Relaxed structures from a DFT study of K on Al's site in MgAl2O4 (Fd-3m)

They can include metastable forms and reference structures, such as a clean host or a free molecule. Learned potentials proposed many of the starting structures, and made any amorphous part.

A periodic cell (Al23KMg12O48, charge -2), relaxed in r2SCAN:
84
Lattice="-8.0847 -4.0424 4.0424 -4.0424 4.0424 8.0847 -4.0424 8.0847 -4.0424" pbc="T T T"
Al -6.069 8.076 -2.002
Al -3.963 6.13 -1.948
O -5.926 6.166 -1.929
O -3.782 4.301 -1.739
O -9.887 3.987 -0.16
Al -8.012 4.043 -0.071
O -6.013 7.963 -0.096
Al -2.015 2.019 -0.002
O -7.932 5.889 0.02
Al -6.062 6.063 -0.001
O -4.191 6.238 -0.019
O -3.93 1.9 0.116
O -6.108 4.162 0.093
Mg -11.183 4.881 0.941
Mg -7.127 1.008 1.007
Mg -7.105 9.086 1.024
O -8.337 7.826 1.746
O -7.925 4.096 1.803
O -3.943 0.103 1.921
O -2.136 1.912 1.922
Al -8.159 5.995 1.947
O -6.197 5.957 1.928
O -10.105 2.03 2.017
Al -4.04 2.019 2.02
Al -6.054 4.047 1.999
O -10.101 6.054 2.025
Al -10.045 0.089 2.077
O -5.944 2.126 2.118
O -4.137 3.937 2.12
O -8.135 -0.133 2.195
O -12.283 3.987 2.237
Mg -5.051 -1.013 3.084
Mg -9.022 3.203 3.101
Mg -5.065 7.08 3.063
O -8.342 5.745 3.784
O -10.38 7.824 3.787
O -8.201 -1.97 3.922
O -4.15 2.138 3.925
O -5.934 3.931 3.925
O -9.926 -0.133 3.986
Al -8.081 -0.003 4.041
Al -6.065 2.019 4.042
Al -4.029 4.04 4.029
Al -10.178 5.994 3.966
K -8.08 8.078 4.048
O -6.234 0.128 4.097
Al -12.195 4.042 4.111
O -7.964 1.966 4.16
O -10.322 4.095 4.199
O -12.106 5.888 4.191
O -7.824 10.417 4.299
Mg -11.114 1.009 4.997
Mg -7.085 5.041 5.038
Mg -11.1 9.087 5.018
O -8.028 0.128 5.887
O -3.924 4.15 5.935
O -10.196 5.958 5.927
Al -6.116 -0.089 6.008
O -6.161 1.895 5.965
O -12.031 4.163 6.014
Al -8.083 2.019 6.059
Al -10.125 4.047 6.07
Al -12.124 6.063 6.061
O -12.221 7.965 6.109
Al -14.126 8.078 6.055
O -10.007 2.126 6.18
O -8.199 3.931 6.189
O -14.053 6.169 6.196
O -5.963 6.185 6.16
Mg -9.041 -1.013 7.072
Mg -5.036 3.038 7.088
Mg -9.059 7.081 7.059
O -12.143 6.238 7.931
O -8.201 2.138 7.973
O -10.006 3.935 7.985
Al -10.104 2.02 8.082
Al -8.095 4.041 8.095
O -10.204 0.103 8.181
O -12.008 1.899 8.194
O -6.19 4.149 8.2
Al -14.072 6.13 8.158
O -13.864 4.301 8.339
O -10.202 1.912 9.986
Al -12.126 2.02 10.109

A periodic cell (Al23KMg12O48, atomic moments summing to 1.7 μB), relaxed in r2SCAN with forces of up to 0.16 eV/Å left:
84
Lattice="-8.0847 -4.0424 4.0424 -4.0424 4.0424 8.0847 -4.0424 8.0847 -4.0424" pbc="T T T"
Al -3.971 6.141 -1.937
O -5.912 6.162 -1.927
O -3.804 4.28 -1.776
O -9.922 3.978 -0.138
Al -8.028 4.041 -0.055
O -5.99 7.958 -0.106
Al -2.024 2.02 -0.001
O -7.951 5.909 0.033
Al -6.061 6.062 -0.001
O -4.172 6.215 -0.036
O -3.929 1.902 0.113
O -6.133 4.166 0.104
Mg -11.174 4.961 0.95
Mg -7.079 1.011 1.013
Mg -7.071 9.111 0.995
O -7.946 4.103 1.839
O -8.318 7.844 1.775
O -3.933 0.101 1.912
O -2.137 1.909 1.914
Al -8.151 5.983 1.934
O -6.211 5.962 1.925
Al -2.028 -0.003 2.025
O -10.133 1.995 1.991
Al -4.04 2.02 2.02
Al -6.052 4.042 2.015
O -10.074 6.087 2.05
Al -10.034 0.073 2.088
O -5.943 2.13 2.126
O -4.147 3.938 2.127
O -8.145 -0.114 2.171
O -12.262 3.978 2.201
Mg -5.055 -1.014 3.037
Mg -5.036 7.056 3.03
Mg -9.033 3.121 3.091
O -8.324 5.799 3.8
O -10.349 7.844 3.805
O -8.209 -1.936 3.914
O -4.15 2.137 3.927
O -5.943 3.927 3.932
O -9.953 -0.114 3.978
Al -8.082 -0.002 4.042
Al -6.056 2.019 4.041
Al -4.033 4.041 4.035
Al -10.19 5.984 3.973
K -8.081 8.082 4.042
O -6.211 0.111 4.104
Al -12.179 4.041 4.096
O -7.955 1.933 4.168
O -10.285 4.103 4.178
O -12.091 5.909 4.173
O -7.841 10.366 4.282
Mg -11.11 1.011 5.045
Mg -7.061 5.03 5.062
Mg -11.129 9.11 5.052
O -8.019 0.111 5.912
O -3.931 4.154 5.944
O -10.199 5.962 5.913
Al -6.13 -0.075 5.994
O -6.156 1.871 5.968
O -12.02 4.166 5.991
Al -8.083 2.019 6.068
Al -10.109 4.042 6.072
Al -12.125 6.062 6.062
O -12.23 7.958 6.134
O -9.997 2.13 6.181
O -8.191 3.928 6.181
O -14.051 6.162 6.212
O -5.967 6.211 6.156
Mg -9.087 -1.014 7.069
Mg -5.06 3.051 7.063
Mg -9.093 7.056 7.088
O -8.197 2.136 7.973
O -9.996 3.938 7.977
O -12.159 6.216 7.952
Al -10.104 2.02 8.084
Al -8.089 4.041 8.09
O -10.211 0.101 8.19
O -12.01 1.903 8.194
O -6.179 4.154 8.192
Al -14.061 6.141 8.152
O -13.9 4.281 8.32
O -10.21 1.909 9.986
Al -10.099 -0.003 10.096
Al -12.125 2.02 10.1

A periodic cell (Al23KMg12O48, charge +2), relaxed in r2SCAN with forces of up to 0.33 eV/Å left:
84
Lattice="-8.0847 -4.0424 4.0424 -4.0424 4.0424 8.0847 -4.0424 8.0847 -4.0424" pbc="T T T"
Al -3.973 6.163 -1.962
Al -6.053 8.058 -2.026
O -5.89 6.135 -1.931
O -3.807 4.308 -1.569
O -9.953 4.024 -0.125
O -5.944 7.915 -0.121
Al -8.067 4.041 -0.018
Al -6.041 6.008 -0.006
O -4.135 6.21 -0.042
Al -2.015 1.993 0.062
O -6.188 4.104 0.101
O -3.911 1.883 0.154
O -7.926 5.977 0.154
Mg -6.908 9.209 0.904
Mg -7.11 1.021 1.004
Mg -11.11 5.073 0.99
O -10.122 1.815 1.807
O -3.916 0.06 1.927
O -7.96 4.058 1.867
O -6.111 5.809 1.901
O -2.124 1.87 1.963
Al -6.044 3.95 2.02
Al -7.99 5.925 2.046
O -9.891 6.269 2.037
O -8.231 -0.092 2.141
Al -4.033 1.972 2.05
O -5.943 2.072 2.146
O -4.145 3.881 2.152
O -12.202 3.982 2.177
Al -10.088 0.038 2.318
O -7.409 7.963 2.342
Mg -4.944 6.958 2.864
Mg -9.074 3.011 3.027
Mg -5.046 -1.021 3.068
O -6.382 8.208 3.361
O -8.295 5.813 3.844
O -10.544 7.822 3.809
O -8.206 -1.915 3.916
Al -8.078 -0.001 4.038
O -4.155 2.102 3.958
O -5.942 3.886 3.954
Al -4.048 4.042 4.049
Al -10.164 5.966 3.973
O -9.941 -0.135 4.084
Al -6.049 1.998 4.063
Al -12.148 4.042 4.063
O -10.262 4.104 4.119
O -12.081 5.916 4.135
O -6.181 0.092 4.192
O -7.957 1.913 4.165
O -7.886 10.349 4.253
K -8.443 8.079 4.415
Mg -11.136 0.98 5.094
Mg -7.044 5.015 5.065
Mg -11.204 9.168 5.066
O -8.122 0.133 5.901
O -12.003 4.211 5.943
O -3.953 4.199 5.943
O -10.194 5.991 5.891
O -6.156 1.82 6.009
Al -12.121 6.118 6.04
Al -6.356 -0.036 6.051
Al -8.145 2.048 6.059
Al -10.099 4.068 6.055
O -14.027 6.318 6.109
O -10.046 2.172 6.169
O -8.194 3.935 6.176
O -6.01 6.266 6.156
O -12.226 8.022 6.187
Mg -5.063 3.068 7.046
Mg -9.134 -0.981 7.096
Mg -9.109 6.999 7.166
O -12.28 6.148 7.925
O -8.237 2.158 7.955
O -10.009 3.981 7.96
Al -14.173 6.198 7.989
Al -10.134 2.07 8.077
Al -8.095 4.042 8.097
O -10.236 0.161 8.188
O -12.042 1.94 8.199
O -6.173 4.149 8.195
O -10.23 1.969 9.987
Al -10.103 0.091 10.086
Al -12.147 2.045 10.092

A periodic cell (Al23KMg12O48, charge +2, atomic moments summing to 3.5 μB), relaxed in r2SCAN with forces of up to 0.14 eV/Å left:
84
Lattice="-8.0847 -4.0424 4.0424 -4.0424 4.0424 8.0847 -4.0424 8.0847 -4.0424" pbc="T T T"
O -5.897 6.154 -1.929
Al -3.971 6.153 -1.903
O -3.808 4.273 -1.78
O -9.947 3.979 -0.13
Al -8.033 4.041 -0.051
O -5.974 7.953 -0.113
Al -2.034 2.015 0.003
O -7.961 5.914 0.029
Al -6.061 6.062 -0.001
O -4.162 6.211 -0.031
O -3.929 1.901 0.112
O -6.148 4.171 0.111
Mg -7.048 1.012 1.013
Mg -11.173 5.009 0.95
Mg -7.051 9.126 0.966
O -8.315 7.851 1.778
O -3.929 0.101 1.909
O -2.136 1.907 1.909
O -7.953 4.103 1.863
Al -8.151 5.972 1.901
O -6.225 5.969 1.927
Al -2.036 0.003 2.017
O -10.146 1.973 1.978
Al -4.04 2.019 2.02
Al -6.043 4.037 2.023
Al -10.016 0.063 2.107
O -5.943 2.133 2.131
O -4.151 3.938 2.131
O -10.062 6.108 2.062
O -8.143 -0.11 2.154
O -12.254 3.979 2.177
Mg -5.054 -1.014 3.007
Mg -5.007 7.04 3.01
Mg -9.034 3.073 3.09
O -8.332 5.792 3.792
O -10.346 7.851 3.809
O -8.219 -1.912 3.904
O -4.151 2.138 3.928
O -5.949 3.929 3.934
O -9.969 -0.11 3.981
Al -8.082 -0.002 4.041
Al -6.046 2.025 4.038
Al -4.033 4.041 4.034
Al -10.223 5.972 3.972
K -8.083 8.083 4.042
O -6.195 0.107 4.102
Al -12.174 4.041 4.091
O -7.946 1.909 4.178
O -10.26 4.103 4.17
O -12.095 5.914 4.163
O -7.833 10.374 4.291
Mg -11.111 1.011 5.075
Mg -7.042 5.013 5.082
Mg -11.158 9.126 5.072
O -8.022 0.107 5.928
O -3.932 4.153 5.95
O -10.196 5.97 5.898
Al -6.148 -0.065 5.975
O -6.153 1.855 5.971
O -12.012 4.171 5.976
Al -8.086 2.025 6.078
Al -10.101 4.036 6.08
Al -12.124 6.062 6.062
O -12.237 7.953 6.149
O -9.993 2.132 6.18
O -8.19 3.929 6.175
O -14.052 6.154 6.226
O -5.969 6.226 6.154
Mg -5.081 3.069 7.044
Mg -9.116 -1.014 7.069
Mg -9.113 7.04 7.117
O -8.195 2.138 7.972
O -9.993 3.938 7.973
O -12.155 6.211 7.962
Al -10.103 2.02 8.083
Al -8.09 4.041 8.092
O -10.215 0.101 8.194
O -12.011 1.901 8.195
O -6.174 4.153 8.192
Al -14.027 6.152 8.152
O -13.904 4.273 8.316
O -10.215 1.907 9.987
Al -10.107 0.003 10.087
Al -12.121 2.014 10.089

A periodic cell (Al23KMg12O48, charge -1, atomic moments summing to 0.9 μB), relaxed in r2SCAN with forces of up to 0.16 eV/Å left:
84
Lattice="-8.0847 -4.0424 4.0424 -4.0424 4.0424 8.0847 -4.0424 8.0847 -4.0424" pbc="T T T"
Al -3.968 6.149 -1.954
Al -6.07 8.082 -2.009
O -5.921 6.167 -1.93
O -3.792 4.293 -1.765
O -9.898 3.991 -0.153
Al -8.021 4.041 -0.063
O -6.004 7.961 -0.097
Al -2.021 2.019 -0.003
O -7.939 5.903 0.031
Al -6.061 6.062 -0.001
O -4.184 6.222 -0.033
O -3.93 1.903 0.113
O -6.119 4.164 0.094
Mg -11.183 4.915 0.941
Mg -7.097 1.015 1.009
Mg -7.089 9.101 1.012
O -7.931 4.09 1.813
O -8.33 7.832 1.765
O -3.938 0.102 1.915
O -2.139 1.912 1.917
O -6.202 5.957 1.928
O -10.118 2.014 2.006
Al -4.04 2.02 2.02
Al -6.053 4.042 2.007
Al -8.154 5.975 1.952
O -10.089 6.068 2.035
Al -10.037 0.088 2.086
O -5.941 2.127 2.123
O -4.142 3.937 2.124
O -8.14 -0.119 2.18
O -12.277 3.991 2.226
Mg -5.052 7.066 3.047
Mg -5.051 -1.018 3.056
Mg -9.024 3.168 3.1
O -8.332 5.764 3.791
O -10.359 7.832 3.794
O -8.207 -1.949 3.916
O -4.149 2.136 3.927
O -5.938 3.928 3.93
O -9.943 -0.119 3.983
Al -8.082 -0.002 4.042
Al -6.059 2.02 4.042
Al -4.032 4.041 4.033
Al -10.172 5.975 3.97
K -8.082 8.081 4.043
O -6.221 0.116 4.1
Al -12.186 4.041 4.103
O -7.957 1.946 4.166
O -10.31 4.09 4.193
O -12.093 5.903 4.185
O -7.833 10.399 4.291
Mg -11.114 1.015 5.026
Mg -7.078 5.038 5.045
Mg -11.112 9.101 5.035
O -8.024 0.116 5.903
O -3.929 4.154 5.939
O -10.196 5.957 5.922
Al -6.127 -0.09 5.997
O -6.156 1.876 5.968
O -12.029 4.164 6.005
Al -8.081 2.02 6.065
Al -10.117 4.042 6.071
Al -12.125 6.062 6.062
O -12.22 7.961 6.12
Al -14.133 8.082 6.054
O -10 2.127 6.182
O -8.193 3.928 6.185
O -14.053 6.167 6.203
O -5.967 6.205 6.157
Mg -9.068 -1.018 7.073
Mg -5.043 3.043 7.08
Mg -9.076 7.066 7.072
O -12.156 6.222 7.939
O -8.197 2.136 7.974
O -9.999 3.937 7.981
Al -10.104 2.02 8.084
Al -8.09 4.041 8.091
O -10.208 0.102 8.186
O -12.01 1.903 8.193
O -6.184 4.154 8.194
Al -14.078 6.149 8.155
O -13.89 4.293 8.331
O -10.207 1.912 9.985
Al -12.126 2.019 10.102

A periodic cell (Al23KMg12O48, charge +1, atomic moments summing to 2.6 μB), relaxed in r2SCAN:
84
Lattice="-8.0847 -4.0424 4.0424 -4.0424 4.0424 8.0847 -4.0424 8.0847 -4.0424" pbc="T T T"
O -5.908 6.159 -1.928
Al -3.979 6.151 -1.926
O -3.815 4.271 -1.791
O -9.941 3.975 -0.128
O -5.975 7.956 -0.111
Al -2.028 2.021 0.001
Al -8.038 4.041 -0.046
O -7.958 5.918 0.04
Al -6.061 6.062 -0.002
O -4.164 6.206 -0.042
O -3.928 1.903 0.113
O -6.147 4.168 0.109
Mg -7.059 1.009 1.016
Mg -11.168 4.998 0.956
Mg -7.055 9.123 0.972
O -8.307 7.854 1.788
O -3.928 0.1 1.911
O -2.137 1.906 1.912
O -7.956 4.106 1.857
Al -8.144 5.973 1.924
O -6.215 5.965 1.925
Al -2.029 0 2.019
O -10.149 1.977 1.974
Al -4.04 2.02 2.02
Al -6.051 4.039 2.021
Al -10.023 0.063 2.101
O -5.943 2.133 2.129
O -4.151 3.939 2.13
O -10.058 6.104 2.066
O -8.15 -0.108 2.16
O -12.251 3.975 2.183
Mg -5.057 -1.012 3.018
Mg -5.013 7.043 3.013
Mg -9.039 3.084 3.084
O -8.315 5.821 3.809
O -10.336 7.853 3.816
O -8.213 -1.924 3.911
O -4.151 2.137 3.927
O -5.946 3.925 3.934
O -9.963 -0.107 3.974
Al -8.082 -0.002 4.041
Al -6.052 2.018 4.039
Al -4.034 4.041 4.035
Al -10.201 5.973 3.98
K -8.083 8.083 4.041
O -6.201 0.104 4.108
Al -12.17 4.041 4.086
O -7.952 1.921 4.172
O -10.266 4.106 4.168
O -12.084 5.918 4.165
O -7.851 10.346 4.273
Mg -11.108 1.009 5.064
Mg -7.048 5.016 5.076
Mg -11.152 9.122 5.069
O -8.015 0.104 5.922
O -3.933 4.156 5.948
O -10.198 5.965 5.909
Al -6.142 -0.066 5.981
O -6.153 1.864 5.971
O -12.015 4.168 5.977
Al -8.085 2.018 6.071
Al -10.103 4.039 6.073
Al -12.125 6.062 6.063
O -12.234 7.956 6.148
O -9.995 2.133 6.18
O -8.19 3.925 6.178
O -14.051 6.159 6.216
O -5.969 6.218 6.154
Mg -5.074 3.066 7.05
Mg -9.105 -1.012 7.067
Mg -9.11 7.044 7.111
O -8.197 2.137 7.972
O -9.994 3.939 7.972
O -12.166 6.205 7.96
Al -10.103 2.019 8.083
Al -8.089 4.041 8.09
Al -14.05 6.151 8.144
O -10.213 0.1 8.195
O -12.01 1.903 8.195
O -6.176 4.156 8.191
O -13.914 4.27 8.308
O -10.212 1.907 9.987
Al -10.104 0.001 10.095
Al -12.122 2.021 10.096

A periodic cell (Al51KMg26O104, charge -2), relaxed in r2SCAN:
182
Lattice="12.1271 4.0424 0 4.0424 0 12.1271 0 -12.1271 4.0424" pbc="T T T"
Mg 9.066 1.021 1.025
O 4.172 0.022 1.807
O 1.919 -2.097 1.937
O 9.976 -2.128 1.913
O 12.232 0.156 1.942
Al 2.024 -4.016 2.037
Al 8.08 -2.019 2.021
Al 6.056 -0.001 2.012
Al 12.123 2.042 2.05
O 3.938 -4.138 2.136
O 6.182 -1.916 2.135
O 7.967 -0.11 2.139
O 10.191 2.127 2.139
Mg 7.083 -5.042 3.047
Mg 11.099 -0.989 3.008
Mg 3.044 -0.927 3.054
O 6.19 -8.199 3.944
O 11.987 -5.958 3.888
O 3.929 -5.936 3.932
O 10.188 -4.151 3.882
O 2.133 -4.142 3.935
O 7.973 -1.912 3.932
O 6.171 -0.115 3.933
Al 8.09 -8.087 4.048
Al 2.007 -6.067 4.026
Al 10.099 -6.065 4.026
Al 4.041 -4.03 4.047
Al 12.085 -4.017 3.978
Al 6.059 -2.014 4.044
Al 10.07 2.007 4.046
O 11.969 2.112 3.954
O 4.172 -10.318 4.06
O 1.814 -7.956 4.055
O 10 -7.981 4.149
O 8.199 -6.177 4.149
O 5.951 -3.923 4.149
O 4.147 -2.114 4.149
O 12.219 -2.083 4.124
Al 8.069 -0.004 4.052
O 1.797 0.025 4.181
O 9.977 0.1 4.152
O 8.176 1.895 4.164
Mg 0.926 -11.199 4.97
Mg 9.126 -3.014 5.031
Mg 5.032 1.011 5.042
Mg 13.137 1.02 5.048
Mg 5.031 -7.091 5.051
O 3.779 -8.35 5.758
O 12.149 -3.912 5.84
O 8.197 -7.97 5.948
O 1.912 -6.192 5.94
O 10.017 -6.168 5.938
O 4.157 -3.922 5.946
O 5.954 -2.121 5.945
Al 3.955 -10.179 5.988
O 5.935 -10.219 5.953
Al 1.947 -8.171 5.982
Al 12.133 -2.021 6.041
O 8.189 0.102 5.961
O 9.989 1.894 5.961
O 2.02 -10.108 6.063
Al 10.089 -8.083 6.072
Al 8.1 -6.049 6.067
O 7.999 -4.135 6.115
Al 6.08 -4.037 6.065
Al 4.042 -2.021 6.064
Al 10.106 0.001 6.064
O 11.976 -8.208 6.191
O 6.181 -5.95 6.187
O 2.13 -1.921 6.182
O 10.223 -1.892 6.166
O 3.927 -0.119 6.182
O 12.023 -0.101 6.166
Mg 7.072 -9.072 7.099
Mg 3.053 -5.054 7.086
Mg 11.179 -5.049 7.071
Mg 7.075 -1.019 7.079
O 3.774 -10.421 7.82
O 1.714 -8.35 7.815
O 8.07 -5.858 7.949
O 6.287 -4.066 7.947
Al 1.941 -10.18 8.003
O 10.162 -8.221 7.991
Al 8.151 -4.005 8.043
O 3.937 -1.927 7.978
O 12.036 -1.894 7.964
O 10.235 -0.099 7.975
K 4.043 -8.086 8.087
Al 12.061 -8.121 8.127
Al 10.142 -2.006 8.081
Al 4.044 -0.011 8.081
Al 12.144 0.004 8.075
Al 14.153 2.016 8.084
O 12.141 -6.268 8.221
Al 6.143 -5.989 8.167
O 10.049 -3.905 8.178
O 8.243 -2.111 8.173
O 5.952 0.1 8.192
O 14.041 0.116 8.194
O 12.239 1.913 8.195
O 4.31 -5.751 8.349
O 6.372 -7.818 8.356
Mg 9.032 -7.078 9.098
Mg 5.041 -3.113 9.074
Mg 13.14 -3.054 9.072
Mg 9.113 0.99 9.119
O 14.031 -6.176 9.983
O 8.235 -3.917 9.979
O 10.021 -2.126 9.988
O 4.146 0.096 9.992
O 12.245 0.111 9.988
O 14.029 1.917 9.992
Al 8.078 -10.105 10.129
Al 14.131 -8.088 10.106
O 12.212 -7.991 10.055
O 6.064 -6.06 10.107
Al 12.111 -6.077 10.103
Al 10.122 -4.044 10.097
Al 8.089 -2.04 10.078
Al 6.061 -0.026 10.091
Al 14.156 0.003 10.116
Al 12.132 2.02 10.106
O 6.172 -9.977 10.23
Al 6.138 -7.996 10.189
Al 4.13 -5.989 10.182
O 10.195 -5.959 10.232
O 12.014 -4.156 10.222
O 6.166 -1.945 10.191
O 14.277 -1.907 10.217
O 7.979 -0.155 10.185
O 10.236 2.129 10.214
O 8.062 -8.214 10.331
O 3.913 -4.063 10.32
O 4.306 -7.818 10.415
Mg 3.053 -9.077 11.12
Mg 11.085 -9.112 11.139
Mg 11.146 -1.02 11.102
Mg 15.152 3.018 11.108
Mg 7.159 -4.97 11.199
O 7.992 -10.044 12.045
O 14.26 -8.203 12.021
O 12.012 -5.949 12.021
O 10.211 -4.145 12.021
O 7.982 -1.948 11.981
O 6.172 -0.145 11.982
O 14.209 -0.091 12.034
O 12.017 2.133 12.017
Al 6.077 -10.103 12.144
O 6.271 -8.213 12.116
Al 10.112 -6.061 12.144
O 3.913 -5.849 12.111
Al 12.121 -4.039 12.122
Al 6.064 -2.021 12.128
Al 14.154 -2.008 12.128
Al 8.111 -0.049 12.078
Al 10.101 2.009 12.126
O 4.155 -10.233 12.238
Al 8.126 -8.11 12.193
Al 4.016 -3.992 12.177
O 14.021 -3.927 12.226
O 12.237 -2.132 12.237
O 10.045 0.092 12.22
O 10.023 -7.976 12.289
O 8.224 -6.169 12.282
O 5.955 -3.896 12.273
O 4.146 -2.093 12.274
Mg 5.051 -7.073 13.088
Mg 13.128 -7.084 13.123
Mg 9.102 -3.017 13.148
O 12.224 -3.931 14.03
O 5.954 -10.236 14.054
Al 4.037 -10.109 14.129
O 8.223 -7.978 14.091
O 10.012 -6.165 14.065
Al 14.131 -4.048 14.116
O 3.904 -8.19 14.206
Al 10.123 -8.078 14.181
Al 8.089 -6.06 14.168
O 14.241 -5.961 14.233
O 6.172 -5.933 14.243
O 12.029 -8.195 14.267
Mg 7.076 -9.096 15.209

A periodic cell (Al23KMg12O48, charge -1, net moment 1 μB), relaxed in HSE06:
84
Lattice="-8.0847 -4.0424 4.0424 -4.0424 4.0424 8.0847 -4.0424 8.0847 -4.0424" pbc="T T T"
Al -3.968 6.162 -1.961
Al -6.071 8.083 -2.009
O -5.922 6.17 -1.93
O -3.789 4.296 -1.77
O -9.895 3.995 -0.155
Al -8.022 4.041 -0.062
O -6.003 7.96 -0.096
Al -2.022 2.02 -0.003
O -7.938 5.902 0.037
Al -6.061 6.062 -0.001
O -4.185 6.222 -0.04
O -3.93 1.903 0.115
O -6.119 4.165 0.094
Mg -11.185 4.916 0.939
Mg -7.096 1.018 1.009
Mg -7.088 9.101 1.005
O -7.928 4.087 1.811
O -8.333 7.829 1.769
O -3.938 0.102 1.914
O -2.141 1.912 1.916
O -6.2 5.955 1.928
O -10.117 2.017 2.007
Al -4.04 2.02 2.02
Al -6.052 4.041 2.006
Al -8.154 5.963 1.959
O -10.09 6.065 2.034
Al -10.032 0.092 2.092
O -5.939 2.127 2.124
O -4.142 3.937 2.126
O -8.143 -0.116 2.181
O -12.279 3.995 2.229
Mg -5.046 7.065 3.047
Mg -5.051 -1.021 3.054
Mg -9.022 3.166 3.102
O -8.337 5.752 3.787
O -10.355 7.829 3.791
O -8.211 -1.95 3.913
O -4.15 2.136 3.926
O -5.937 3.925 3.93
O -9.942 -0.116 3.98
Al -8.082 -0.002 4.041
Al -6.058 2.019 4.043
Al -4.034 4.041 4.035
Al -10.165 5.962 3.969
K -8.082 8.082 4.042
O -6.222 0.113 4.102
Al -12.186 4.041 4.102
O -7.954 1.947 4.17
O -10.312 4.087 4.195
O -12.086 5.902 4.186
O -7.828 10.412 4.295
Mg -11.114 1.018 5.028
Mg -7.084 5.034 5.04
Mg -11.119 9.101 5.036
O -8.021 0.113 5.901
O -3.929 4.157 5.939
O -10.196 5.955 5.923
Al -6.132 -0.095 5.991
O -6.155 1.874 5.969
O -12.03 4.165 6.005
Al -8.081 2.019 6.066
Al -10.117 4.041 6.072
Al -12.125 6.062 6.062
O -12.22 7.96 6.12
Al -14.132 8.083 6.053
O -9.999 2.127 6.185
O -8.194 3.925 6.186
O -14.054 6.17 6.201
O -5.968 6.207 6.156
Mg -9.07 -1.021 7.073
Mg -5.038 3.047 7.085
Mg -9.077 7.065 7.078
O -12.163 6.222 7.939
O -8.198 2.136 7.973
O -9.998 3.937 7.982
Al -10.104 2.02 8.084
Al -8.089 4.041 8.09
O -10.209 0.102 8.186
O -12.009 1.903 8.194
O -6.185 4.157 8.195
Al -14.085 6.161 8.155
O -13.894 4.296 8.334
O -10.208 1.912 9.982
Al -12.127 2.02 10.102

A periodic cell (Al23KMg12O48, charge -1, net moment 1 μB), relaxed in HSE06:
84
Lattice="-8.0847 -4.0424 4.0424 -4.0424 4.0424 8.0847 -4.0424 8.0847 -4.0424" pbc="T T T"
Al -3.991 6.129 -1.957
Al -6.068 8.077 -2.006
O -5.929 6.165 -1.93
O -3.793 4.3 -1.77
O -9.904 4.02 -0.152
Al -8.015 4.041 -0.066
O -6 7.962 -0.104
Al -2.022 2.014 0.008
O -7.931 5.88 0.013
Al -6.065 6.058 -0.011
O -4.19 6.23 -0.025
O -3.926 1.904 0.12
O -6.12 4.145 0.092
Mg -11.197 4.942 0.946
Mg -7.067 1.026 1.022
Mg -7.106 9.084 1
O -8.334 7.815 1.72
O -7.935 4.083 1.798
O -3.935 0.107 1.918
O -2.134 1.911 1.92
O -6.205 5.946 1.917
Al -8.168 5.98 1.934
O -10.113 2.004 1.99
Al -4.035 2.024 2.023
Al -6.059 4.039 2.003
O -10.097 6.068 2.036
O -8.19 -0.1 2.146
O -5.935 2.136 2.128
O -4.143 3.945 2.129
Al -10.079 0.094 2.184
O -12.274 3.981 2.215
Mg -4.99 6.992 2.975
Mg -5.041 -1.009 3.079
Mg -9.031 3.185 3.098
O -8.334 5.732 3.777
O -10.282 7.836 3.809
O -8.212 -1.935 3.899
O -4.15 2.143 3.923
O -5.936 3.929 3.928
O -9.931 -0.117 4.018
Al -6.063 2.022 4.046
Al -4.034 4.035 4.038
Al -10.16 5.989 3.975
K -7.979 8.038 4.001
Al -8.079 0.011 4.055
O -6.246 0.128 4.079
Al -12.184 4.044 4.089
O -7.968 1.958 4.167
O -10.317 4.093 4.2
O -12.091 5.902 4.187
O -7.832 10.38 4.292
Mg -11.119 1.022 5.03
Mg -7.09 5.022 5.043
Mg -11.097 9.071 5.025
O -8.007 0.121 5.912
O -3.933 4.161 5.943
O -10.205 5.952 5.941
Al -6.101 -0.083 6.006
O -6.155 1.89 5.959
O -12.031 4.167 6.004
Al -8.076 2.017 6.069
Al -10.113 4.048 6.072
Al -12.135 6.052 6.058
O -12.224 7.94 6.127
O -10.003 2.131 6.194
O -8.195 3.923 6.196
O -14.073 6.166 6.217
O -5.984 6.217 6.159
Mg -9.061 -1.012 7.075
Mg -5.039 3.035 7.086
Mg -9.056 7.077 7.06
O -8.193 2.132 7.981
O -9.996 3.936 7.987
O -12.204 6.188 7.954
Al -10.093 2.023 8.092
Al -8.085 4.038 8.097
O -10.207 0.105 8.194
O -12.007 1.9 8.2
O -6.179 4.157 8.196
Al -14.106 6.237 8.16
O -13.84 4.281 8.324
O -10.212 1.923 9.989
Al -10.094 0.007 10.093
Al -12.136 2.024 10.098
